According to DFT (r2SCAN), VSrB4 (P6/mmm) has a density of states within about 0.2 eV of the Fermi level of 0.362 states/eV per atom.
At the rSCAN level, NbTiN (P4/nmm) shows a density of states within about 0.2 eV of the Fermi level of 0.422 states/eV per atom.
At the BEEF-vdW level, SnPt4Sr (F-43m) shows a density of states within about 0.2 eV of the Fermi level of 0.588 states/eV per atom, an elastic constant C11 of 165.4 GPa, an elastic constant C12 of 97.70 GPa and an elastic constant C44 of -34.50 GPa.
At the rSCAN level, Y2CoPt (P4/mmm) (on the lattice of Y2CoNi) shows a density of states within about 0.2 eV of the Fermi level of 0.406 states/eV per atom, a mean Fermi velocity of 6.493 10⁵ m/s, a spin polarisation near the Fermi level of 34.82 % and a largest spin moment on one atom of 1.417 μB.
According to r2SCAN+rVV10, Mn2Co3NiAu2N (Fmm2) has a density of states within about 0.2 eV of the Fermi level of 0.604 states/eV per atom, a spin polarisation near the Fermi level of -30.14 % and a largest spin moment on one atom of 3.382 μB.
At the r2SCAN+SOC level, TiCu2N2 (P-3m1) shows a density of states within about 0.2 eV of the Fermi level of 0.186 states/eV per atom.
At the optPBE-vdW level, SnZn2Co3 (P-3m1) (in the Co3Zn2Ge lattice) shows a density of states within about 0.2 eV of the Fermi level of 0.430 states/eV per atom.
At the PBEsol+SOC level, SnAg4Mg (F-43m) shows a density of states within about 0.2 eV of the Fermi level of 0.165 states/eV per atom.
According to DFT (PBEsol), Sc4Ir3 (R-3m) (+1% uniaxial strain along [11-20]) has a density of states within about 0.2 eV of the Fermi level of 0.578 states/eV per atom, an energy relative to the unstrained cell of 0.792 meV/atom and a uniaxial stress, positive in tension of 1.359 GPa.
According to DFT (PBEsol), InFe2Hf2 (P4/mbm) has a density of states within about 0.2 eV of the Fermi level of 0.878 states/eV per atom, a spin polarisation near the Fermi level of -19.57 %, a largest spin moment on one atom of 1.501 μB, a magnetocrystalline anisotropy (positive for an easy axis) of 0.170 meV/atom, a magnetocrystalline anisotropy per volume (positive for an easy axis) of 1.641 MJ/m³ and an orbital moment of the most magnetic element of 0.068 μB.
According to DFT (PBEsol), W2HfTa (Fm-3m) has a density of states within about 0.2 eV of the Fermi level of 1.079 states/eV per atom, a mean Fermi velocity of 5.954 10⁵ m/s, a shear modulus (Hill average) of 75.94 GPa, a Young's modulus (Hill average) of 204.9 GPa, an elastic constant C11 of 323.8 GPa and an elastic constant C12 of 178.0 GPa.
At the r2SCAN+SOC level, CsCl-type HfRh shows a density of states within about 0.2 eV of the Fermi level of 0.865 states/eV per atom.
As measured, unstrained WCoSr2O6 (P21/c) has an ordered moment of 2.35 μB (powder, for Co, 4 K, neutron diffraction). At the revTPSS level, WCoSr2O6 (Fm-3m) ((001) biaxial strain, ε = +1.6%) shows a density of states within about 0.2 eV of the Fermi level of 0.294 states/eV per atom, a spin polarisation near the Fermi level of -99.89 % and a largest spin moment on one atom of 2.622 μB.
At the DFT (PBEsol) level, PdCoY2C (P4/mmm) ((001) biaxial strain, ε = +2%) shows a density of states within about 0.2 eV of the Fermi level of 0.475 states/eV per atom, an energy relative to the unstrained cell of 11.16 meV/atom and a mean in-plane stress, positive in tension of 5.096 GPa.
According to SCAN+rVV10, MnGaO3 (P63/mmc) has a density of states within about 0.2 eV of the Fermi level of 0.236 states/eV per atom, a spin polarisation near the Fermi level of 100 % and a largest spin moment on one atom of 3.902 μB.
According to rSCAN, ordered Hf0.5Zr0.5 (P-6m2) ((0001) biaxial strain, ε = +2%) has a density of states within about 0.2 eV of the Fermi level of 0.767 states/eV per atom, a mean Fermi velocity of 3.851 10⁵ m/s, an energy relative to the unstrained cell of 10.86 meV/atom and a mean in-plane stress, positive in tension of 3.764 GPa.